Computed values

When ordered Si0.2Ge0.8 [R3m, no. 160] is calculated with r²SCAN, the volume is 22.2 Å³/atom.

We ran PBEsol on Nb2V2CN3 [P3m1, no. 156] and found that its volume is 9.7 Å³/atom.

We ran PBEsol on Hf5Ga2C3 [R-3m] (at 12 GPa) and found that its volume is 14.3 Å³/atom.

When ordered CuIn0.2Al0.8 [P4/mmm, no. 123] is calculated with MACE-MPA-0 (machine-learned potential) (remark: doubtful: it relaxed to a cell whose proportions differ from the given one's by over 8%), the volume is 14.2 Å³/atom.

We ran HSE06 on RbNa2P [Pmmn, no. 59] and found that its volume is 30.0 Å³/atom.

We ran LDA on SrGa2Te4 [Cccm, no. 66] and found that its volume is 30.9 Å³/atom. In the lab, SrGa2Te4 (Cccm) shows a volume of 32.54 Å³/atom (diffraction).

When InPS3 [Immm, no. 71] is calculated with PBEsol, the volume is 22.6 Å³/atom.

We ran r²SCAN on Cs2KRbCa4Sb4 [I4mm, no. 107] (-1% uniaxial strain along [100]) and found that its volume is 41.8 Å³/atom.

When PdFeOTe [P4/nmm, no. 129] (-1% uniaxial strain along [110]) is calculated with PBEsol, the volume is 15.4 Å³/atom.

When In4NSb2As [Pmm2, no. 25] is calculated with HSE06, the volume is 27.5 Å³/atom.

When Ba3Lu2Se6 [I4/mmm] is calculated with MACE-MPA-0 (machine-learned potential), the volume is 33.6 Å³/atom.

When Li3AuCl4 [R3m, no. 160] is calculated with r2SCAN50+SOC, the volume is 21.3 Å³/atom.

When BaCuIn [P-6m2, no. 187] is calculated with PET-MAD-S 1.6 (machine-learned potential), the volume is 30.1 Å³/atom.

When RuWP2 [P6_3/mmc, no. 194] is calculated with HSE06, the volume is 14.1 Å³/atom.

We ran r²SCAN on In2GaAuO6 [P-1, no. 2] and found that its volume is 11.6 Å³/atom.

When Pb2Zn5S5Te2 [R3m] is calculated with r2SCAN+SOC, the volume is 25.9 Å³/atom.